At the PBEsol level, polar Pca2₁ Hf0.5Zr0.5O2 containing La on 18.8% of cation sites together with compensating O-site vacancies on 4.69% of O sites (fully relaxed, single Hf13Zr13La6O61 SQS) (remark: not checked against measurements; the polar phase is strongly distorted) shows a lattice constant a of 5.285 Å, a unit-cell edge b of 5.132 Å and a cell parameter c of 5.192 Å.

According to PBEsol, sphalerite-type ZnO with Li and Sc occupying 25% and 25% of the cation sublattice, respectively (fully relaxed, single Zn24Li12Sc12O48 SQS) (remark: not checked against measurements) has a lattice constant a of 4.577 Å.

According to r2SCAN, La2Ni2Zn [Immm] (lattice parameters a < b < c) has an a of 4.399 Å, a unit-cell edge length b of 5.483 Å and a cell parameter along the c axis of 8.437 Å. In the lab, it shows a = 4.381, b = 5.459, c = 8.605 Å (single crystal, single-crystal diffraction, on the paper's own axes).

At the r2SCAN level, ScNi2In [Fm-3m] shows an a of 6.222 Å.